H3OF [Cc] by r2SCAN+rVV10 → formation energy -1.34 eV/atom
LiPtH [P4/mmm], element: H by r2SCAN, harmonic → root-mean-square displacement of H along one axis at 298 K by r2SCAN 0.148 Å
potassium dititanate (K2Ti2O5) [C2/m] by r2SCAN meta-GGA → formation energy -2.91 eV/atom
RbInW2O8 [P-3m1] by HSE06 hybrid DFT → theoretical least direct gap 6.36 eV
Sc2B2S [R-3m] by r2SCAN meta-GGA → phonon-limited resistivity at 300 K along the best direction in r2SCAN 17.77 μΩ cm, ratio of the highest to the lowest resistivity by direction in r2SCAN 1.04, phonon-limited resistivity at 77 K by Ziman's formula in r2SCAN 0.77 μΩ cm, rise of the phonon-limited resistivity with temperature at 300 K in r2SCAN 0.496 % per K, Drude lifetime of the electrons at 300 K in r2SCAN 17.8 fs, plasma energy in r2SCAN 3.88 eV
Cs2Bi2O5 [P4/mmm] by r2SCAN meta-GGA → ratio of the second-greatest to the greatest of the three principal plasma energies 1, mean ε2 of the transitions between bands from 800 to 2500 nm 0.3, mean absorption of a small sphere in water from 700 to 1350 nm 24.0 μm² per μm³, mean absorption of a small sphere in water from 400 to 700 nm 17.2 μm² per μm³
Ti2Ni3Ge [P6_3/mmc] by r2SCAN meta-GGA → net magnetic moment 0.30 μB/atom
Mg3In [I4/mmm] by r2SCAN meta-GGA → share of sunlight that a flat surface absorbs 16 %, plasmonic quality −ε1/ε2 at 250 nm 4.94, reflectance at 250 nm 86 %, transmittance of daylight through a film 10 nm thick 18 %, contrast of the reflectance between polarisations at 250 nm 1 points
Tl2Cu2TiS4 [P4_2/mcm], temperature: 300 by Boltzmann equation in r2SCAN → mean lattice thermal conductivity at 300 K by the Boltzmann equation in r2SCAN 0.76 W/(m K)
CsSn2Cl5 [Ima2] by r2SCAN+rVV10 → change of the mean refractive index with pressure 98.45 10⁻³ per GPa, largest stress-optic coefficient 63.3 per TPa, largest acousto-optic figure of merit for longitudinal sound 329.6 10⁻¹⁵ s³/kg, largest Brillouin figure n⁷p²/ρv 1685 10⁻⁹ m² s/kg
vanadium dioxyfluoride (VO2F) [Pnma] by r2SCAN+rVV10 (remark: without LO-TO splitting) → highest zone-center phonon frequency 1052 cm-1
Co2NiBe2B [Cmcm] by r2SCAN meta-GGA → volume 8.6 Å³/atom
ThHg [Pm-3m] by r2SCAN+rVV10 → density 13.08 g/cm³, cohesive energy 3.80 eV/atom, states at Fermi level 0.852 per eV per atom
Ag2ZnCl6 [C222] by r2SCAN+rVV10 → formation energy -0.84 eV/atom
Zn2(HCO2)3(OH) [P1] by r2SCAN meta-GGA → formation energy -1.08 eV/atom
BaZnO2 [P3221] by r2SCAN+rVV10 → density 5.88 g/cm³, energy above competing phases 7 meV/atom, cohesive energy 4.71 eV/atom
RaInSn4 [P6/mmm] by r2SCAN+rVV10, from the optical spectrum → plasma energy of the free electrons 6.42 eV
NpIr2Si2 [P4/nmm] by r2SCAN meta-GGA → net magnetic moment 0.00 μB/atom
NaYIr4 [F-43m] by r2SCAN meta-GGA → net magnetic moment 0.15 μB/atom
Li5TiP3 [Imm2] by r2SCAN+rVV10 → density 1.95 g/cm³, energy above competing phases 9 meV/atom, cohesive energy 3.51 eV/atom
Li2Hg2AlP3 [Imm2] by r2SCAN meta-GGA → volume 19.3 Å³/atom
Sc3SnN [Pm-3m] by r2SCAN meta-GGA → phonon-limited resistivity at 300 K along the best direction in r2SCAN 33.23 μΩ cm, ratio of the highest to the lowest resistivity by direction in r2SCAN 1, phonon-limited resistivity at 77 K by Ziman's formula in r2SCAN 3.75 μΩ cm, rise of the phonon-limited resistivity with temperature at 300 K in r2SCAN 0.39 % per K, Drude lifetime of the electrons at 300 K 10.7 fs, plasma energy in r2SCAN 3.71 eV
Sc3Nb2Sn3B [P63/mcm] by r2SCAN meta-GGA → net magnetic moment 0.00 μB/atom
CsBaF3 [R3c] by r2SCAN meta-GGA → formation energy -3.59 eV/atom
KTi2Bi2H [P4/mmm] by GGA-PBEsol → density 6.65 g/cm³, states at Fermi level 0.46 per eV per atom
ilmenite-type magnesium metagermanate [R-3] by HSE06 hybrid DFT → volume 9.7 Å³/atom; vs observed: volume 9.67 Å³/atom (diffraction)
Y2Pd2In [P4/mbm] by r2SCAN meta-GGA → spin polarisation of the current, negative for the minority spin 0.0 %, lowest plasma frequency of any direction 3.15 eV, highest plasma frequency of any direction 4.30 eV, resistivity times mean free path 19.5 10⁻¹⁶ Ω m², resistivity times mean free path, along the best axis 14.8 10⁻¹⁶ Ω m², resistivity times mean free path, along the worst axis 23.1 10⁻¹⁶ Ω m²
TaTc2Ga [Fm-3m] by GGA-PBEsol → theoretical band gap 0.00 eV
La3LuSe6 [Pnnm] by HSE06 hybrid DFT → theoretical least direct gap 1.01 eV; vs observed: band gap 1.26 eV (powder, diffuse reflectance)
K2AuP [Cmcm] by r2SCAN meta-GGA → electronic permittivity by r2SCAN 6.31
MgCd [Pm-3m] by r2SCAN+rVV10 → width of the hyperbolic range of photon energy 0.00 eV, chroma C* 3, lightness L* 93, redness a* -3, yellowness b* -1, least plasma energy over polarisations 8.54 eV
LiH3As2O7 [C2/m] by the Bethe-Salpeter equation (on r2SCAN's bands, from G0W0's gap) → theoretical photon energy of the first bright exciton (counted from G0W0's gap) 6.06 eV